| Crystal | Space group | System | Theory | Remark | Volume [Å3/atom] | experiment |
|---|---|---|---|---|---|---|
| BaSrCrTaO6 | F-43m | under 2 GPa pressure | PBEsol | not the ground state | 12.3 | - |
| NbPdSi | P-62m | - | r2SCAN+rVV10 | - | 15.0 | - |
| ScGe2SbSe5 | P3m1 | - | r2SCAN+rVV10 | - | 25.0 | - |
| Ta2WSi6 | C222 | - | PET-MAD-S 1.6 (machine-learned potential) | - | 13.9 | - |
| pyrite-type GeO2 | - | - | LAK | - | 8.8 | GeO2 (P42/mnm): volume 9.20 Å³/atom (diffraction) |
| NaGaTe2 | I4/mcm | - | PBEsol | - | 27.7 | - |
| Ti4Mn | I4/m | - | SevenNet-l3i5 (machine-learned potential) | - | 15.5 | - |
| tetragonal SiS2 | - | - | PBEsol | - | 21.7 | volume 21.34 Å³/atom (diffraction) |
| ScZr2Zn | I-4m2 | - | LDA | - | 19.0 | - |
| Ta2NiIrPt2Zn2 | C222 | +0.8% isotropic strain within the (001) plane | r2SCAN+rVV10 | - | 14.6 | - |
| SrZnOTe | Cmc21 | - | MACE-MPA-0+D3(BJ) (machine-learned potential) | - | 23.0 | - |
| NiB | P63/mmc | - | LDA | - | 8.1 | NiB (Cmcm): volume 8.02 Å³/atom (diffraction) |